DFT results

| Compound | Space group | Case | Theory | Result | measured |
|---|---|---|---|---|---|
| La2Co2Al | Immm | - | PBEsol | incompressibility 78 GPa | - |
| HfSc2B6 | P6/mmm | - | r2SCAN | ΔH_f -0.98 eV per atom | - |
| fluorite-type PtIn2 | - | - | LAK | cell volume per atom 23.2 Å³/atom | volume 21.37 Å³/atom (diffraction) |
| rhombohedral KNbO3 | R3m | +1% biaxial strain in the (10-10) plane, other dimensions held | RS-DDH | calculated smallest valence-to-conduction band gap at the same k-point 5.072 eV | - |